compound  space group  case  theory  calculated band gap [eV]  measured
Hf2TaNiSi4  Pmm2  -  HSE06  0.00  -
In3Se2S  Immm, no. 71  keeping the Sc3Se2S lattice  PBEsol  0.00  -
L21 TiNi2Ga  -  -  r2SCAN  0.00  -
CoSi2  C2/m, no. 12  -  LDA  0.00  -
Al2SSe2  Cc, no. 9  uniaxial [001] strain of +0.5%  PBEsol  2.52  -
MgSe  I-43m, no. 217  -  evGW0@r²SCAN  4.83  MgSe (zinc blende, F-43m): band gap 4.05 eV (300 K)
Fe2Ni5Zn  I4/mmm, no. 139  -  HSE06  0.00  -
WIr4  I4/m, no. 87  keeping the WAu4 lattice  HSE06  0.00  -
AlGaIn6N6Sb2  Cm  on the lattice of AlGaIn6N6As2  r2SCAN  0.00  -
CdZn5  P-62m, no. 189  -  LDA  0.00  -
Y4Ir7Pb6  Im-3m, no. 229  keeping the Y4Ir7Ge6 lattice  HSE06  0.00  -
HfTiO4  P-42_1m, no. 113  under biaxial strain of +0.5% in the (001) plane  LDA  2.28  HfTiO4 (orthorhombic, Pbcn): optical gap 3.42 eV (film, annealed, indirect allowed transition, XPS Hf:Ti 0.38:0.62, optical absorption)
Ca3LaSe4  Cmmm, no. 65  keeping the Sr3LaSe4 lattice  WC  0.00  -
thortveitite-type In2Ge2O7  C2/m, no. 12  -  HSE06  3.90  band gap 4.43 eV
Sr2ZnPSb  Cmc2_1, no. 36  at 4 GPa  HSE06  0.77  -
alpha-Sr2VO4  I4/mmm, no. 139  under biaxial strain of -0.75% in the (001) plane  PBEsol  0.00  Sr2VO4 (I4/mmm): band gap 0.2 eV (film, optical conductivity)